Relaxed structures from a DFT study of interstitial As in GaP (F-43m)

They can include metastable forms and reference structures, such as a clean host or a free molecule. Learned potentials proposed many of the starting structures, and made any amorphous part.

A periodic cell (AsGa27P27, charge -1), relaxed in r2SCAN with forces of up to 0.36 eV/Å left:
55
Lattice="-8.178 0 8.178 0 8.178 8.178 -8.178 8.178 0" pbc="T T T"
Ga -2.766 0.035 2.735
Ga -0.029 2.717 2.738
Ga -2.775 5.404 2.733
Ga -5.47 8.092 2.755
P -4.146 4.044 4.106
P -6.879 6.762 4.092
P -9.58 9.536 4.101
Ga -2.768 8.11 5.448
Ga -5.485 10.845 5.422
Ga -5.512 5.416 5.455
Ga -8.231 8.145 5.45
Ga -10.976 10.843 5.48
Ga -8.231 13.497 5.452
P -6.86 4.057 6.816
P -9.583 6.769 6.816
P -4.189 6.842 6.793
P -12.345 9.42 6.773
P -6.891 9.536 6.807
P -9.603 12.218 6.809
Ga -5.455 2.713 8.108
Ga -2.717 5.646 8.081
Ga -0.074 8.074 8.135
Ga -8.213 5.417 8.187
Ga -10.959 8.125 8.18
Ga -5.523 8.211 8.167
Ga -8.285 10.852 8.2
Ga -2.759 10.878 8.163
Ga -5.513 13.579 8.169
P -11.518 11.822 8.728
P -9.58 4.055 9.542
P -12.314 6.738 9.54
P -6.886 6.844 9.518
As -15.048 9.446 9.491
P -4.145 9.542 9.541
P -6.892 12.224 9.539
P -9.588 9.438 9.585
P -9.595 15.003 9.566
P -13.138 11.831 10.385
Ga -8.249 8.116 10.914
Ga -10.973 10.854 10.927
Ga -5.528 10.879 10.921
Ga -8.251 13.59 10.897
Ga -5.575 5.665 10.996
P -9.578 6.734 12.29
P -12.282 9.423 12.304
P -6.876 9.482 12.273
P -15.032 12.23 12.281
P -9.607 12.223 12.255
P -12.276 15.025 12.29
Ga -8.232 10.859 13.629
Ga -10.954 13.593 13.62
Ga -13.699 16.285 13.632
P -9.593 9.482 14.983
P -12.314 12.223 14.975
P -15.064 14.901 14.962

A periodic cell (AsGa64P64, charge -1), relaxed in r2SCAN with forces of up to 0.11 eV/Å left:
129
Lattice="-10.904 0 10.904 0 10.904 10.904 -10.904 10.904 0" pbc="T T T"
Ga -2.712 0.015 2.727
Ga -5.448 2.734 2.73
Ga -8.18 5.455 2.724
Ga -10.905 8.179 2.729
Ga -5.448 8.175 2.728
Ga -8.142 10.873 2.762
P -4.085 4.095 4.092
P -6.816 6.812 4.091
P -9.542 9.531 4.099
P -12.259 12.281 4.09
Ga -5.445 0.012 5.458
Ga -8.178 2.734 5.464
Ga -2.726 2.724 5.451
Ga -5.447 5.459 5.457
Ga -0.049 5.461 5.508
Ga -13.632 8.183 5.454
Ga -8.181 8.174 5.456
Ga -10.903 10.909 5.452
Ga -5.452 10.856 5.486
P -6.809 4.097 6.823
P -9.545 6.815 6.815
P -4.083 6.825 6.814
P -12.266 9.545 6.816
P -6.825 9.533 6.829
P -14.988 12.274 6.817
P -9.543 12.274 6.814
P -12.269 14.986 6.82
Ga -2.685 5.455 8.133
Ga -10.889 2.733 8.194
Ga -13.627 5.456 8.18
Ga -8.168 5.469 8.179
Ga -16.349 8.179 8.181
Ga -10.903 8.183 8.179
Ga -5.445 8.209 8.159
Ga -13.63 10.907 8.181
Ga -8.183 10.916 8.173
Ga -16.354 13.63 8.19
Ga -10.908 13.625 8.184
P -12.258 6.815 9.546
P -6.84 6.904 9.504
P -14.989 9.538 9.544
P -9.552 9.567 9.537
P -4.082 9.56 9.533
P -17.724 12.189 9.47
P -6.817 12.279 9.537
P -14.925 15.026 9.457
P -9.547 14.999 9.537
P -12.268 17.726 9.532
P -9.525 4.125 9.55
P -12.287 12.283 9.552
Ga -5.313 5.672 10.729
Ga -8.117 2.742 10.816
Ga -13.613 2.734 10.907
Ga -16.354 5.457 10.903
Ga -10.889 5.467 10.928
Ga -19.083 8.18 10.903
Ga -13.626 8.179 10.903
Ga -8.186 8.235 10.91
Ga -2.718 8.197 10.898
Ga -16.355 10.905 10.902
Ga -10.92 10.92 10.9
Ga -5.444 10.925 10.895
Ga -13.679 13.644 10.915
Ga -8.184 13.639 10.901
Ga -10.915 16.362 10.9
Ga -10.942 21.744 10.884
P -16.97 14.637 11.498
As -20.448 12.237 12.229
P -12.263 4.106 12.278
P -14.989 6.815 12.268
P -9.568 6.893 12.27
P -17.709 9.524 12.267
P -12.266 9.544 12.264
P -6.818 9.584 12.269
P -14.981 12.225 12.301
P -9.551 12.28 12.266
P -4.081 12.279 12.268
P -12.283 15 12.261
P -6.814 14.993 12.265
P -9.546 17.719 12.265
P -14.977 17.787 12.274
P -12.282 20.431 12.27
P -18.476 14.636 13.089
Ga -13.626 5.465 13.636
Ga -10.93 8.213 13.64
Ga -5.45 8.236 13.63
Ga -13.627 10.879 13.62
Ga -8.193 10.927 13.641
Ga -10.919 13.641 13.63
Ga -13.646 16.365 13.614
Ga -10.89 2.776 13.662
Ga -16.37 13.604 13.68
Ga -8.32 5.683 13.812
P -12.269 6.827 15.006
P -14.989 9.531 14.998
P -9.554 9.563 15.003
P -12.279 12.27 14.986
P -6.814 12.278 14.999
P -15.01 15.013 14.978
P -9.542 14.995 14.994
P -12.278 17.721 14.989
P -17.7 17.818 15.041
P -14.98 20.47 14.996
P -17.692 12.192 15.063
P -20.517 15.04 15.094
Ga -19.08 13.633 16.338
Ga -13.644 13.638 16.344
Ga -16.37 16.366 16.347
Ga -13.635 8.184 16.354
Ga -8.19 8.218 16.383
Ga -10.919 10.926 16.363
Ga -10.912 16.359 16.354
P -12.269 9.545 17.718
P -14.997 12.267 17.714
P -9.538 12.266 17.726
P -17.724 15 17.711
P -12.267 14.989 17.721
P -20.455 17.73 17.723
P -14.993 17.718 17.717
P -17.706 20.44 17.71
Ga -10.904 8.181 19.082
Ga -13.626 10.922 19.07
Ga -16.357 13.637 19.071
Ga -19.088 16.362 19.075
Ga -19.077 21.764 19.053
P -12.264 12.263 20.443
P -14.991 14.992 20.446
P -17.719 17.718 20.441
P -20.45 20.427 20.429

A periodic cell (AsGa27P27, atomic moments summing to 0.5 μB), relaxed in r2SCAN with forces of up to 0.26 eV/Å left:
55
Lattice="-8.178 0 8.178 0 8.178 8.178 -8.178 8.178 0" pbc="T T T"
Ga -2.772 5.416 2.728
Ga -0.063 2.73 2.761
Ga -5.467 8.089 2.754
P -4.132 4.042 4.086
P -6.874 6.761 4.096
P -9.588 9.518 4.099
Ga -5.501 5.404 5.438
Ga -5.504 10.865 5.441
Ga -2.784 2.679 5.459
Ga -8.23 8.142 5.451
Ga -2.776 8.126 5.45
Ga -8.249 13.567 5.467
P -6.862 4.064 6.81
P -9.582 6.758 6.805
P -4.184 6.821 6.788
P -12.317 9.424 6.759
P -6.88 9.52 6.807
P -9.579 12.232 6.787
Ga -2.671 5.63 8.05
Ga -5.507 2.626 8.054
Ga -0.077 8.094 8.138
Ga -8.233 5.404 8.191
Ga -10.95 8.115 8.173
Ga -5.514 8.191 8.172
Ga -8.252 10.865 8.179
Ga -2.766 10.868 8.165
Ga -5.512 13.594 8.172
P -11.602 11.856 8.819
P -9.598 4.048 9.548
P -12.31 6.752 9.537
P -6.889 6.822 9.513
As -15.062 9.46 9.524
P -4.147 9.535 9.537
P -6.871 12.218 9.529
P -9.559 9.437 9.551
P -9.586 14.992 9.565
P -13.103 11.858 10.35
Ga -8.234 8.122 10.908
Ga -2.776 8.2 10.899
Ga -5.52 10.872 10.915
Ga -8.225 13.586 10.886
Ga -10.889 10.764 10.963
Ga -5.642 5.656 11.056
P -9.587 6.764 12.279
P -12.301 9.444 12.305
P -6.874 9.487 12.269
P -9.597 12.235 12.254
P -15.089 12.253 12.329
P -12.278 15.007 12.288
Ga -5.512 8.118 13.623
Ga -8.23 10.861 13.625
Ga -10.967 13.579 13.632
P -9.592 9.49 14.979
P -12.327 12.22 14.994
P -15.056 14.933 14.974

A periodic cell (AsGa64P64, atomic moments summing to 0.5 μB), relaxed in r2SCAN with forces of up to 0.17 eV/Å left:
129
Lattice="-10.904 0 10.904 0 10.904 10.904 -10.904 10.904 0" pbc="T T T"
Ga -2.721 0.01 2.725
Ga -5.45 2.731 2.723
Ga -8.179 5.454 2.723
Ga -10.899 8.182 2.722
P -4.085 4.095 4.085
P -6.813 6.817 4.084
P -9.536 9.542 4.086
P -12.26 12.275 4.084
Ga -2.723 2.726 5.442
Ga -5.448 5.458 5.447
Ga -8.179 8.18 5.445
Ga -10.898 10.91 5.447
Ga -8.178 2.732 5.452
Ga -2.737 8.194 5.455
Ga -5.447 10.888 5.471
Ga -0.114 5.504 5.58
P -6.809 4.095 6.808
P -9.541 6.82 6.801
P -4.093 6.825 6.817
P -12.258 9.536 6.805
P -6.821 9.541 6.817
P -14.976 12.261 6.794
P -9.537 12.272 6.811
P -12.314 14.986 6.86
Ga -5.428 2.723 8.141
Ga -10.899 2.733 8.175
Ga -13.626 5.448 8.177
Ga -8.173 5.467 8.153
Ga -2.726 5.461 8.176
Ga -10.9 8.175 8.174
Ga -5.454 8.202 8.167
Ga -0.003 8.196 8.196
Ga -13.62 10.901 8.168
Ga -8.181 10.91 8.176
Ga -10.903 13.63 8.178
Ga -8.184 16.363 8.179
P -17.669 12.148 9.404
P -9.522 4.112 9.522
P -12.248 6.8 9.537
P -6.838 6.86 9.513
P -14.971 9.517 9.523
P -9.543 9.546 9.536
P -4.087 9.552 9.54
P -12.264 12.266 9.538
P -6.816 12.274 9.536
P -14.962 15 9.501
P -9.545 14.998 9.541
P -12.272 17.728 9.543
Ga -8.124 2.618 10.665
Ga -5.357 5.586 10.779
Ga -13.625 2.735 10.905
Ga -10.89 5.447 10.92
Ga -16.356 5.453 10.903
Ga -19.082 8.179 10.901
Ga -13.619 8.161 10.895
Ga -8.178 8.207 10.913
Ga -2.72 8.195 10.909
Ga -16.337 10.872 10.883
Ga -10.901 10.908 10.902
Ga -5.448 10.919 10.9
Ga -0.021 10.886 10.885
Ga -13.625 13.633 10.899
Ga -8.179 13.635 10.901
Ga -10.906 16.362 10.902
P -17.221 14.63 11.712
P -14.913 12.176 12.247
P -12.273 4.108 12.271
P -14.992 6.817 12.264
P -9.59 6.889 12.261
P -17.706 9.532 12.26
P -12.262 9.533 12.252
P -6.815 9.563 12.265
As -20.421 12.302 12.255
P -9.544 12.275 12.266
P -4.084 12.275 12.265
P -12.267 14.996 12.263
P -6.815 14.994 12.266
P -14.987 17.749 12.275
P -9.54 17.721 12.264
P -12.27 20.447 12.268
P -18.598 14.665 13.286
Ga -13.633 5.466 13.63
Ga -16.352 8.177 13.625
Ga -10.937 8.215 13.637
Ga -5.46 8.206 13.625
Ga -13.592 10.86 13.632
Ga -8.183 10.916 13.632
Ga -10.908 13.634 13.63
Ga -13.626 16.36 13.619
Ga -10.92 2.81 13.683
Ga -19.032 10.885 13.657
Ga -16.233 13.493 13.654
Ga -8.423 5.755 13.907
P -12.287 6.835 15.006
P -14.995 9.542 14.995
P -9.55 9.558 14.997
P -17.689 12.242 15.032
P -12.272 12.268 14.991
P -6.816 12.275 14.991
P -14.999 15.003 14.97
P -9.54 14.993 14.989
P -12.265 17.72 14.986
P -14.984 20.449 14.988
P -17.704 17.817 15.063
P -20.599 15.076 15.171
Ga -5.449 10.907 16.345
Ga -13.637 13.635 16.349
Ga -19.096 13.658 16.348
Ga -16.37 16.352 16.348
Ga -10.903 16.357 16.349
Ga -8.191 8.223 16.393
Ga -10.911 10.918 16.36
Ga -13.629 19.078 16.351
P -12.272 9.552 17.725
P -14.994 12.272 17.719
P -9.539 12.27 17.716
P -17.726 15.001 17.718
P -12.266 14.992 17.711
P -20.457 17.746 17.747
P -14.988 17.704 17.708
P -17.701 20.437 17.707
Ga -8.185 10.85 19.025
Ga -13.629 10.924 19.085
Ga -16.358 13.639 19.078
Ga -16.35 19.069 19.074
P -12.266 12.28 20.441
P -14.993 14.995 20.444
P -17.718 17.719 20.443
P -20.443 20.446 20.442

A periodic cell (AsGa27P27, net moment 1 μB), relaxed in HSE06 with forces of up to 0.18 eV/Å left:
55
Lattice="-8.178 0 8.178 0 8.178 8.178 -8.178 8.178 0" pbc="T T T"
Ga -2.772 5.411 2.731
Ga -0.057 2.734 2.755
Ga -5.461 8.097 2.75
P -4.139 4.045 4.09
P -6.872 6.769 4.088
P -9.583 9.524 4.1
Ga -5.503 5.412 5.436
Ga -8.23 8.14 5.449
Ga -5.503 10.87 5.434
Ga -2.784 2.683 5.459
Ga -2.771 8.124 5.45
Ga -8.252 13.564 5.473
P -12.311 9.421 6.75
P -6.864 4.066 6.802
P -9.583 6.763 6.809
P -4.184 6.824 6.788
P -6.882 9.524 6.802
P -9.59 12.234 6.798
Ga -5.512 2.614 8.032
Ga -2.675 5.622 8.059
Ga -0.081 8.097 8.14
Ga -8.228 5.406 8.187
Ga -10.955 8.116 8.176
Ga -5.513 8.191 8.171
Ga -8.255 10.867 8.179
Ga -2.77 10.874 8.167
Ga -5.514 13.589 8.169
P -11.619 11.824 8.834
P -9.594 4.054 9.543
P -12.311 6.748 9.537
P -6.89 6.827 9.507
P -9.556 9.437 9.546
As -15.056 9.469 9.523
P -4.142 9.528 9.538
P -6.874 12.221 9.531
P -9.583 14.993 9.571
P -13.119 11.824 10.367
Ga -8.233 8.119 10.911
Ga -2.772 8.194 10.905
Ga -5.515 10.873 10.909
Ga -8.225 13.587 10.888
Ga -10.87 10.758 10.971
Ga -5.646 5.657 11.058
P -9.587 6.761 12.279
P -12.298 9.453 12.304
P -6.871 9.492 12.265
P -9.591 12.237 12.26
P -15.088 12.257 12.327
P -12.275 15.009 12.292
Ga -5.518 8.114 13.62
Ga -8.23 10.857 13.626
Ga -10.963 13.584 13.631
P -9.598 9.497 14.983
P -12.324 12.225 14.987
P -15.058 14.933 14.976

A periodic cell (AsGa27P27, net moment 1 μB), relaxed in DD-RSH-CAM with forces of up to 0.20 eV/Å left:
55
Lattice="-8.178 0 8.178 0 8.178 8.178 -8.178 8.178 0" pbc="T T T"
Ga -2.772 5.412 2.731
Ga -0.055 2.734 2.755
Ga -5.46 8.095 2.751
P -4.137 4.045 4.09
P -6.873 6.769 4.089
P -9.581 9.529 4.103
Ga -5.504 5.409 5.434
Ga -8.23 8.14 5.449
Ga -5.501 10.87 5.43
Ga -2.787 2.683 5.464
Ga -2.77 8.12 5.452
Ga -8.253 13.558 5.474
P -6.866 4.068 6.802
P -9.583 6.762 6.808
P -4.193 6.827 6.787
P -12.313 9.418 6.751
P -6.884 9.53 6.799
P -9.596 12.234 6.804
Ga -5.511 2.618 8.033
Ga -2.68 5.631 8.064
Ga -0.082 8.094 8.139
Ga -8.23 5.404 8.187
Ga -10.955 8.115 8.176
Ga -5.514 8.199 8.169
Ga -8.259 10.866 8.18
Ga -2.769 10.874 8.166
Ga -5.515 13.589 8.168
P -11.614 11.819 8.833
P -9.595 4.053 9.544
P -12.311 6.748 9.536
P -6.889 6.828 9.499
P -9.557 9.435 9.548
As -15.056 9.468 9.523
P -4.143 9.533 9.538
P -6.874 12.22 9.529
P -9.583 14.996 9.579
P -13.12 11.815 10.367
Ga -8.231 8.115 10.912
Ga -2.771 8.202 10.906
Ga -5.517 10.873 10.911
Ga -8.223 13.585 10.888
Ga -10.871 10.76 10.971
Ga -5.64 5.662 11.053
P -9.586 6.76 12.28
P -12.296 9.451 12.304
P -6.871 9.491 12.265
P -9.59 12.239 12.26
P -15.082 12.258 12.322
P -12.266 15.01 12.291
Ga -5.518 8.11 13.617
Ga -8.229 10.857 13.625
Ga -10.962 13.581 13.633
P -9.597 9.496 14.982
P -12.326 12.224 14.988
P -15.059 14.931 14.974

A periodic cell (AsGa27P27, atomic moments summing to 0.5 μB), relaxed in HSE06 with forces of up to 0.18 eV/Å left:
55
Lattice="-8.178 0 8.178 0 8.178 8.178 -8.178 8.178 0" pbc="T T T"
Ga -2.772 5.411 2.73
Ga -5.462 8.096 2.75
Ga -0.057 2.734 2.756
P -4.138 4.045 4.09
P -6.872 6.769 4.088
P -9.583 9.524 4.1
Ga -5.502 5.412 5.436
Ga -8.23 8.141 5.449
Ga -5.503 10.87 5.435
Ga -2.784 2.684 5.46
Ga -2.772 8.124 5.45
Ga -8.252 13.562 5.472
P -6.864 4.067 6.802
P -9.584 6.763 6.809
P -4.184 6.824 6.788
P -12.311 9.422 6.75
P -6.881 9.523 6.803
P -9.589 12.235 6.798
Ga -5.513 2.615 8.033
Ga -2.676 5.621 8.06
Ga -0.081 8.097 8.14
Ga -8.229 5.406 8.187
Ga -10.956 8.116 8.176
Ga -5.513 8.191 8.171
Ga -8.255 10.867 8.179
Ga -2.77 10.873 8.167
Ga -5.515 13.589 8.168
P -11.621 11.825 8.836
P -9.594 4.053 9.543
P -12.311 6.747 9.537
P -6.89 6.826 9.508
P -9.556 9.436 9.546
As -15.057 9.469 9.523
P -4.142 9.528 9.538
P -6.874 12.222 9.531
P -9.583 14.993 9.57
P -13.116 11.825 10.366
Ga -8.233 8.119 10.911
Ga -2.772 8.194 10.904
Ga -5.515 10.873 10.909
Ga -8.225 13.588 10.888
Ga -10.869 10.757 10.972
Ga -5.644 5.656 11.057
P -9.587 6.761 12.279
P -12.299 9.452 12.303
P -6.87 9.492 12.265
P -9.591 12.238 12.26
P -15.087 12.258 12.326
P -12.276 15.009 12.292
Ga -5.517 8.115 13.62
Ga -8.229 10.857 13.625
Ga -10.963 13.584 13.631
P -9.597 9.496 14.982
P -12.323 12.225 14.987
P -15.059 14.933 14.975

A periodic cell (AsGa27P27, charge -1), relaxed in HSE06 with forces of up to 0.17 eV/Å left:
55
Lattice="-8.178 0 8.178 0 8.178 8.178 -8.178 8.178 0" pbc="T T T"
Ga -2.761 0.04 2.734
Ga -2.768 5.406 2.734
Ga -8.201 10.886 2.736
Ga -5.468 8.093 2.751
P -4.136 4.042 4.103
P -6.878 6.766 4.091
P -9.576 9.541 4.107
Ga -5.51 5.412 5.449
Ga -2.77 8.108 5.448
Ga -5.489 10.848 5.41
Ga -8.232 8.144 5.454
Ga -10.975 10.845 5.488
Ga -8.23 13.503 5.454
P -6.872 4.067 6.812
P -9.591 6.77 6.817
P -4.195 6.842 6.793
P -12.342 9.42 6.776
P -6.891 9.541 6.801
P -9.6 12.227 6.808
Ga -5.462 2.715 8.101
Ga -2.718 5.637 8.081
Ga -0.078 8.078 8.139
Ga -8.224 5.416 8.191
Ga -10.96 8.128 8.185
Ga -5.528 8.214 8.167
Ga -8.292 10.849 8.196
Ga -2.76 10.879 8.164
Ga -5.519 13.583 8.167
P -11.526 11.809 8.741
P -12.313 6.734 9.539
P -6.885 6.839 9.515
As -15.042 9.446 9.486
P -4.144 9.541 9.539
P -6.887 12.212 9.527
P -9.581 4.047 9.55
P -9.591 9.442 9.589
P -9.595 14.999 9.57
P -13.129 11.818 10.377
Ga -8.249 8.116 10.909
Ga -10.963 10.86 10.942
Ga -5.524 10.879 10.919
Ga -8.237 13.586 10.887
Ga -5.574 5.656 10.998
P -9.572 6.737 12.291
P -12.282 9.422 12.301
P -6.875 9.482 12.268
P -15.041 12.238 12.279
P -9.594 12.239 12.264
P -12.271 15.029 12.289
Ga -8.232 10.854 13.628
Ga -10.963 13.589 13.628
Ga -13.695 16.289 13.632
P -9.598 9.483 14.983
P -12.328 12.217 14.981
P -15.069 14.91 14.961

A periodic cell (AsGa27P27, atomic moments summing to 0.5 μB), relaxed in DD-RSH-CAM with forces of up to 0.20 eV/Å left:
55
Lattice="-8.178 0 8.178 0 8.178 8.178 -8.178 8.178 0" pbc="T T T"
Ga -2.77 5.415 2.731
Ga -5.466 8.103 2.742
Ga -0.052 2.732 2.753
P -4.134 4.046 4.091
P -6.872 6.772 4.086
P -9.581 9.528 4.103
Ga -5.503 5.412 5.433
Ga -8.227 8.143 5.449
Ga -5.5 10.873 5.431
Ga -2.785 2.683 5.467
Ga -2.771 8.122 5.451
Ga -8.257 13.553 5.477
P -6.864 4.068 6.802
P -9.582 6.764 6.806
P -4.194 6.829 6.787
P -12.316 9.418 6.751
P -6.882 9.531 6.8
P -9.598 12.232 6.81
Ga -5.518 2.61 8.037
Ga -2.692 5.625 8.066
Ga -0.081 8.089 8.136
Ga -8.229 5.407 8.185
Ga -10.956 8.116 8.175
Ga -5.512 8.202 8.172
Ga -8.256 10.866 8.185
Ga -2.764 10.875 8.168
Ga -5.511 13.588 8.167
P -11.622 11.816 8.84
P -9.593 4.055 9.545
P -12.312 6.749 9.535
P -6.891 6.831 9.498
P -9.557 9.433 9.549
As -15.064 9.465 9.518
P -4.139 9.534 9.54
P -6.871 12.221 9.531
P -9.586 14.992 9.574
P -13.121 11.815 10.367
Ga -8.231 8.117 10.914
Ga -2.768 8.2 10.907
Ga -5.512 10.876 10.913
Ga -8.221 13.588 10.886
Ga -5.644 5.66 11.046
Ga -10.868 10.755 10.977
P -9.584 6.76 12.283
P -12.3 9.45 12.303
P -6.869 9.492 12.265
P -9.588 12.239 12.26
P -15.085 12.258 12.322
P -12.27 15.006 12.286
Ga -5.517 8.108 13.616
Ga -8.227 10.858 13.625
Ga -10.961 13.583 13.631
P -9.595 9.496 14.981
P -12.321 12.224 14.987
P -15.059 14.928 14.971

A periodic cell (AsGa27P27, charge -1), relaxed in DD-RSH-CAM with forces of up to 0.11 eV/Å left:
55
Lattice="-8.178 0 8.178 0 8.178 8.178 -8.178 8.178 0" pbc="T T T"
Ga -2.759 0.046 2.736
Ga -2.769 5.408 2.733
Ga -5.474 8.1 2.745
Ga -8.197 10.883 2.731
P -4.132 4.044 4.106
P -6.876 6.767 4.09
P -9.575 9.547 4.111
Ga -2.768 8.107 5.447
Ga -5.484 10.848 5.403
Ga -8.239 13.492 5.449
Ga -5.51 5.411 5.45
Ga -8.23 8.146 5.454
Ga -10.979 10.843 5.496
P -6.869 4.064 6.815
P -9.589 6.772 6.817
P -4.202 6.847 6.793
P -12.348 9.415 6.779
P -6.892 9.55 6.797
P -9.604 12.223 6.817
Ga -5.465 2.707 8.108
Ga -2.725 5.641 8.084
Ga -0.078 8.071 8.134
Ga -8.223 5.416 8.19
Ga -10.959 8.128 8.187
Ga -5.527 8.226 8.166
Ga -8.294 10.843 8.206
Ga -2.756 10.88 8.163
Ga -5.518 13.582 8.165
P -11.526 11.804 8.743
P -12.316 6.736 9.538
P -6.885 6.845 9.507
As -15.049 9.442 9.48
P -4.141 9.548 9.541
P -6.884 12.21 9.527
P -9.579 4.048 9.551
P -9.595 9.439 9.598
P -9.596 15 9.574
P -13.132 11.814 10.376
Ga -8.247 8.113 10.913
Ga -10.963 10.863 10.945
Ga -5.521 10.881 10.925
Ga -8.233 13.584 10.887
Ga -5.571 5.663 10.99
P -9.573 6.735 12.291
P -12.28 9.42 12.297
P -6.875 9.483 12.268
P -15.037 12.239 12.272
P -9.59 12.24 12.265
P -12.265 15.03 12.289
Ga -8.229 10.856 13.63
Ga -10.96 13.588 13.629
Ga -13.699 16.284 13.631
P -9.595 9.483 14.982
P -12.327 12.216 14.979
P -15.073 14.9 14.954

A periodic cell (AsGa27P27, atomic moments summing to 0.5 μB), relaxed in r2SCAN with forces of up to 0.12 eV/Å left:
55
Lattice="-8.178 0 8.178 0 8.178 8.178 -8.178 8.178 0" pbc="T T T"
Ga -0.141 2.621 2.678
Ga -2.737 5.41 2.675
Ga -5.428 8.093 2.714
P -4.086 4.044 4.039
P -6.819 6.747 4.045
P -9.608 9.423 4.048
P -7.527 11.847 4.735
Ga -2.724 2.683 5.401
Ga -5.449 5.409 5.405
Ga -8.181 8.117 5.4
Ga -2.729 8.126 5.404
Ga -0.129 5.629 5.505
Ga -5.392 10.759 5.467
P -6.814 4.051 6.762
P -9.545 6.76 6.771
P -4.078 6.759 6.768
P -6.808 9.438 6.796
P -12.258 9.518 6.776
P -9.561 12.236 6.773
Ga -5.421 2.733 8.12
Ga -8.171 5.405 8.128
Ga -10.907 8.134 8.126
Ga -5.445 8.121 8.121
Ga -0.04 8.097 8.102
Ga -8.176 10.868 8.104
Ga -2.73 10.854 8.125
Ga -10.886 13.565 8.107
Ga -5.464 13.586 8.126
P -12.207 12.256 9.446
P -9.552 4.061 9.493
P -12.267 6.763 9.485
P -6.845 6.823 9.466
As -15.013 9.469 9.481
P -9.552 9.518 9.47
P -4.09 9.49 9.486
P -6.821 12.222 9.482
P -9.559 14.931 9.478
Ga -5.29 5.661 10.714
Ga -2.732 8.119 10.842
Ga -8.185 8.19 10.838
Ga -10.915 10.867 10.848
Ga -5.446 10.872 10.841
Ga -8.186 13.587 10.844
P -14.171 11.847 11.423
P -9.569 6.827 12.173
P -12.226 9.447 12.23
P -6.819 9.525 12.211
P -9.548 12.223 12.212
P -12.238 15.013 12.258
Ga -5.454 8.196 13.583
Ga -8.188 10.871 13.584
Ga -10.905 13.583 13.573
P -9.549 9.493 14.935
P -12.277 12.228 14.937
P -14.966 14.993 14.951
